Simulation summary

| crystal | symmetry | case | theory | remark | result | experiment |
|---|---|---|---|---|---|---|
| Ta2NbMoC3 | R3m | at 10 GPa | PBE | - | volume 12 Å³/atom | - |
| HfVO4 | Cmmm | - | PBE | - | formation energy -2.9 eV/atom | - |
| Pt2GeSi | Pmn2_1 | +1.5% [010] uniaxial strain | PET-OMat-S (machine-learned potential) | - | volume 16 Å³/atom | - |
| LaLi2In | Fm-3m | - | AM05 | - | density of states within about 0.2 eV of the Fermi level 0.278 states/eV per atom; mean Fermi velocity 3.700 10⁵ m/s | - |
| SrAl2HfO6 | R32 | - | r2SCAN | - | density 6.803 g/cm³; mean distance to the nearest neighbour 1.953 Å; lattice constant a 5.250 Å; lattice constant c 12.76 Å; mean distance from the Hf site to its 3 nearest neighbours 2.045 Å | - |
| MoWS4 | P-6m2 | -0.5% (0001) biaxial strain | PBE+D3(BJ) | - | strain normal to the (0001) plane 0.168 % | - |
| Pb2SSe | P-4m2 | - | PBEsol | doubtful: it includes the strain energy of another functional's geometry | formation energy -0.3 eV/atom | - |
| MgNi2O4 | Fd-3m | - | WC | - | calculated band gap 0.0 eV | - |
| Ag5CuSn6 | P-3m1 | -1.5% (0001) biaxial strain | LDA | - | volume 21 Å³/atom | - |
| Ga3Al5As8 | P3m1 | -2.4% (11-20) biaxial strain | GFN1-xTB (tight binding) | - | energy relative to the unstrained cell 8.904 meV/atom; mean in-plane stress, positive in tension -2.465 GPa | - |
| Fe3Co3S8 | R-3m | - | SevenNet-0 (machine-learned potential) | - | lowest optical phonon at the zone centre (negative if imaginary) -123.5 cm⁻¹ | - |
| TiCu | Pmma | - | PBE | - | volume 14 Å³/atom | TiCu (P4/mmm): volume = 14.08 Å³/atom (diffraction) |
| Zn8S5Se3 | P3m1 | - | HSE03 | - | calculated band gap 2.4 eV | - |
| InGaO3 | R-3 | -1.6% uniaxial strain along [1-100] | PET-OMat-S (machine-learned potential) | - | volume 12 Å³/atom | unstrained InGaO3 (P63/mmc): volume = 11.42 Å³/atom (diffraction) |
| Ga3Ge2 | P4/mbm | on the lattice of Hf3Ge2 | PBE | - | calculated band gap 0.0 eV | - |
| Ru2IrNi2Al5 | P4mm | +2.25% (001) biaxial strain | PBE | - | density of states within about 0.2 eV of the Fermi level 0.459 states/eV per atom | - |
| Rb2AgInCl6 double perovskite | Fm-3m | -0.5% (001) biaxial strain | HSE06@PBE | - | calculated smallest direct gap 2.309 eV | - |
| hexagonal hafnium diboride | - | - | LDA (VWN) | - | calculated band gap 0.0 eV | band gap = 0 eV (a metal, no gap) |
| beta-tin-type indium monoantimonide | I-4m2 | +1% (001) biaxial strain | LDA | - | density of states within about 0.2 eV of the Fermi level 0.427 states/eV per atom; mean Fermi velocity 11.68 10⁵ m/s | - |
| InAlN2 | R-3m | +1% (0001) biaxial strain | WC | - | calculated smallest direct gap 2.049 eV | Al0.5In0.5N (alloy, wurtzite, P63mc): optical gap = 2.56 eV (film, sputtered on sapphire, degenerate n-type 10^20-10^21 cm-3, Burstein-Moss shifted) |
| ScAlN2 | P4/mmm | - | LDA | - | shear modulus (Hill average) 187.0 GPa; Young's modulus (Hill average) 445.7 GPa; elastic constant C11 512.0 GPa; elastic constant C12 77.11 GPa; elastic constant C13 138.7 GPa | - |
| HfPtS4 | P2/m | +3% [100] uniaxial strain | optB88-vdW | - | calculated smallest direct gap 0.980 eV | - |
| bcc nickel | - | P = 5 GPa | PBEsol | - | calculated band gap 0.0 eV | Ni (Fm-3m) at ambient pressure: band gap = 0 eV (a metal, no gap) |
| Zr6NiTe2 | P-62m | - | MACE-MPA-0 (machine-learned potential) | - | formation energy -0.6 eV/atom | - |